In3GaPAs3 [No. 6], -1.2% biaxial strain in the (100) plane by GGA-PBEsol => cell parameter a 6.009 angstrom, lattice parameter b 4.139 angstrom, c-axis lattice parameter 16.57 angstrom, density 5.396 g/cc, ⟨d_NN⟩ 2.506 angstrom, d_min(In–first shell) 2.522 angstrom
Y4Sb2Te3 [No. 215], at 8 GPa by PBE0 => calculated band gap E_g 0.00 eV
Rb2Au2Ti2PN3 [No. 42] by vdW-DF-cx => enthalpy of formation -0.57 eV atom⁻¹
InGaPSb [No. 25], +2% biaxial strain in the (001) plane, other dimensions held by DFT-LDA => lowest Γ-point phonon frequency excluding acoustic modes (imaginary reported as negative) 56.97 cm-1
Pb2SSe [R-3m] by r²SCAN => compression modulus 57 GPa
RbOs2S6 [No. 227] by GGA-PBEsol (remark: doubtful: it includes the strain energy of another functional's geometry) => enthalpy of formation -0.12 eV atom⁻¹
CaZrO3 [No. 156], +2% biaxial strain in the (0001) plane, other dimensions held by GW (G0W0@PBE) => calculated band gap E_g 5.25 eV
NbSnS4 [No. 156] by DFT-LDA => D(E) averaged from about 0.2 eV below to about 0.2 eV above E_F 0.380 states/eV per atom
SnSiC2 [No. 186] by r²SCAN => effective mass of electrons 0.35 mₑ
CuGeO2 [No. 12], at 3 GPa by rev-vdW-DF2 => D(E) averaged from about 0.2 eV below to about 0.2 eV above E_F 0.484 states/eV per atom
YRu3SnSi [P-6m2], +1.2% biaxial strain in the (0001) plane by GGA-PBE => volume 18.4 Å³ per atom
alpha-Ti by GGA-PBEsol => ρλ along the c-axis 9.662 10⁻¹⁶ Ω m²
cubic SrSnO3 [No. 221] by CHGNet 0.3.0 (machine-learned potential) => volume 13.9 Å³ per atom [lab value: SrSnO3 (Pnma): volume 13.13 Å³/atom (diffraction)]
ZnO [No. 216] by GGA-PBE (remark: without LO-TO splitting) => highest phonon wavenumber at q = 0 (without LO–TO splitting) 361 cm-1 [lab value: ZnO (P63mc): highest zone-centre phonon 552 cm⁻¹ (the silent B1 mode, at 10 K, by inelastic neutron scattering, on a single crystal)]
PtCo2Al6 [No. 123] by PW91 => D(E) averaged from about 0.2 eV below to about 0.2 eV above E_F 0.510 states/eV per atom
Tl2CsScF6 [No. 87] by LAK (remark: doubtful) => hole eff. mass (directional harmonic avg.) 1.520 mₑ
HfSi2GeO8 [No. 2], at 12 GPa by PET-OMat-S (machine-learned potential) => volume 9.1 Å³ per atom
Mg2ZrGeO6 [No. 146] by SevenNet-0 (machine-learned potential) => enthalpy of formation -2.59 eV atom⁻¹
ZrTiCu2 [No. 99], +0.5% biaxial strain in the (001) plane by MACE-MPA-0 (machine-learned potential) => volume 16.1 Å³ per atom
Sn2Si3 [No. 8] by GGA-PBE (remark: doubtful: it includes the strain energy of another functional's geometry) => enthalpy of formation 0.14 eV atom⁻¹
anti-CdI2-type Ti2O, -4.5% biaxial strain in the (0001) plane by GGA-PBE => D(E) averaged from about 0.2 eV below to about 0.2 eV above E_F 0.407 states/eV per atom, mean Fermi velocity ⟨v_F⟩ 3.534 10⁵ m/s, strain energy 59.05 meV per atom, mean in-plane stress σ_∥ (positive = tensile) -18.13 GPa
Sn2ZrTiO6 [No. 99] by GGA-PBE (remark: without LO-TO splitting) => highest phonon wavenumber at q = 0 (without LO–TO splitting) 784 cm-1
WMoO6 [Pmm2], +0.75% uniaxial strain along [001] by GGA-PBEsol => calculated band gap E_g 0.20 eV
LaYO3 [No. 156], +3% biaxial strain in the (0001) plane by PET-MAD-S 1.6 (machine-learned potential) => volume 15.3 Å³ per atom
CsCl-type AgMg by GGA-PBEsol => C44 56.48 GPa, ν_VRH 0.318, polycrystalline P-wave velocity 4.291 km/s, aggregate shear-wave velocity V_S 2.217 km/s, Debye temperature from elastic constants 283.8 K [lab value: C44 47.55 GPa (single crystal, 300 K, ultrasonic pulse-echo)]
hcp Pt by MS2 => D(E) averaged from about 0.2 eV below to about 0.2 eV above E_F 1.663 states/eV per atom, mean Fermi velocity ⟨v_F⟩ 4.177 10⁵ m/s, E − E_fcc 63.82 meV per atom
Ni2ReSn [No. 225] by SevenNet-l3i5 (machine-learned potential) (remark: doubtful: the cell is unstable against strain in DFT) => C11 211.8 GPa, C12 214.9 GPa, C44 69.67 GPa
C36 NbCo2, +0.8% uniaxial strain along [1-100] by MACE-MPA-0 (machine-learned potential) => volume 12.8 Å³ per atom [lab value: unstrained NbCo2 (Fd-3m): volume 12.95 Å³/atom (diffraction)]
AlTaO4 [No. 115], at 2.5 GPa by r2SCAN+rVV10 => calculated band gap E_g 3.52 eV
RuNi2Pb [No. 225] by MS2 => enthalpy of formation 0.38 eV atom⁻¹
HfTeF2 [No. 123] by MS2 => enthalpy of formation -2.35 eV atom⁻¹
Mg6TeSO12 [No. 148] by SevenNet-l3i5 (machine-learned potential) => lowest Γ-point phonon frequency excluding acoustic modes (imaginary reported as negative) 95.06 cm-1